Compound	Symmetry	Case	Functional	Remark	Result	experiment
CuSrBr4	No. 140	-	DFT (LDA)	doubtful: it includes the strain energy of another functional's geometry	formation energy from the elements -1.42 eV/atom	-
β-wolfram	-	biaxially strained by -1.2% in the (110) plane	DFT-r2SCAN	-	volume per atom 15.9 Å³ per atom	unstrained W (Pm-3n): volume = 16.42 Å³/atom (diffraction)
CrLiSe2	No. 160	-	DFT-HSE06	-	harmonic mean of the directional hole effective masses 0.539 m_0; Voigt–Reuss–Hill shear modulus 16.59 GPa; isotropic Young's modulus in the Voigt–Reuss–Hill (VRH) scheme 45.08 GPa; elastic stiffness constant C11 112.0 GPa; elastic stiffness constant C12 30.93 GPa; elastic stiffness constant C13 22.06 GPa	-
NiMoW2	No. 123	-	DFT (LDA)	-	volume per atom 14.0 Å³ per atom	-
CdPbSe2	P4/mmm	-	DFT-PBEsol	-	Debye temperature from elastic constants 210.8 K	-
Mn2Co	P-3m1	-	optPBE-vdW	doubtful	volume per atom 11.8 Å³ per atom	-
Heusler NbCo2Al	Fm-3m	+1.5% shear strain between [001] and [110]	PBEsol+SOC	-	magnetization M 0.50 μ_B/atom	unstrained NbCo2Al (Fm-3m): saturation moment per atom = 0.3375 μB
Ir2TaZr5	No. 115	-	DFT-r2SCAN	-	volume per atom 19.2 Å³ per atom	-
AlScYN3	No. 156	+1.6% [1-100] uniaxial strain, lateral dimensions fixed	PET-OMAD-S (machine-learned potential)	-	E_strain 3.097 meV per atom; σ (uniaxial, tension positive) 5.466 GPa	-
SnCaSrO4	No. 26	-	DFT-HSE06	-	formation energy from the elements -2.46 eV/atom	-
Hg7BeSSe7	No. 156	-	PET-MAD-S 1.6+D3(BJ) (machine-learned potential)	-	Voigt–Reuss–Hill shear modulus 12.82 GPa; isotropic Young's modulus in the Voigt–Reuss–Hill (VRH) scheme 35.50 GPa; elastic stiffness constant C11 61.87 GPa; elastic stiffness constant C12 44.21 GPa; elastic stiffness constant C13 38.94 GPa; elastic stiffness constant C33 101.5 GPa	-
SnInTi6	No. 200	-	N12	-	formation energy from the elements -0.27 eV/atom	-
Pb3Sn2Se2Te3	No. 160	uniaxially strained by -2.4% along [1-100]	DFT-PBEsol	without LO-TO splitting	maximum zone-center phonon frequency (no LO-TO splitting) 144 cm⁻¹	-
PbHOBr	No. 186	-	vdW-DF2	-	formation energy from the elements -1.28 eV/atom	-
Al4Cu3Ti	No. 123	-	DFT-PBEsol	-	average DOS within approximately ±0.2 eV of the Fermi level 0.472 states/eV per atom; Voigt–Reuss–Hill shear modulus 42.79 GPa; isotropic Young's modulus in the Voigt–Reuss–Hill (VRH) scheme 115.1 GPa; elastic stiffness constant C11 216.5 GPa; elastic stiffness constant C12 49.29 GPa; elastic stiffness constant C13 115.2 GPa	-
molybdenum monophosphide	No. 187	uniaxially strained by +2.4% along [1-100]	DFT-r2SCAN	-	average DOS within approximately ±0.2 eV of the Fermi level 0.402 states/eV per atom; average Fermi velocity 6.027 10⁵ m/s; E_strain 7.414 meV per atom; σ (uniaxial, tension positive) 6.843 GPa	-